crystal	symmetry	system	experiment	method	result
PbPtO2	No. 74	-	-	HSE	energy of formation -0.78 eV/atom
IrSi3BP4	No. 1	-	-	GGA-PBE	density 4.82 g/cm³; energy above competing phases 19 meV/atom; cohesive energy 5.03 eV/atom
TlAgPbTe2	R-3m	-	-	r²SCAN+rVV10	energy of formation -0.30 eV/atom
beryllium carbonate (BeCO3)	No. 152	-	-	HSE	calculated least direct gap 8.18 eV
NbMoN2	No. 194	-	-	GGA-PBE	bulk modulus 330 GPa
Rb2NiMnCl6	No. 123	-	-	r²SCAN+U fit to orders, Monte Carlo	Néel temperature by the fit to orders 213 K
La3Sn2Si	No. 12	-	-	r²SCAN	volume 30.2 Å³/atom
KCrO2	R-3m	-	-	r²SCAN+U+rVV10	calculated least direct gap 3.40 eV
IrF5	Cmc21	-	-	r²SCAN	largest atomic moment 0.84 μB; magnetisation 0.00 T; lead of parallel spins over the best other order -17 meV per magnetic atom
lead chlorofluoride (PbClF)	No. 70	-	PbClF (P4/nmm): volume = 20.40 Å³/atom (diffraction)	HSE	volume 25.2 Å³/atom
Be4ReN5	No. 9	compare: mixture	-	PBEsol against the same mixture	energy in PBEsol above the mixture of its competing phases 65 meV per atom
Lu2RhIn8	No. 123	-	-	r²SCAN	net moment 0.00 μB/atom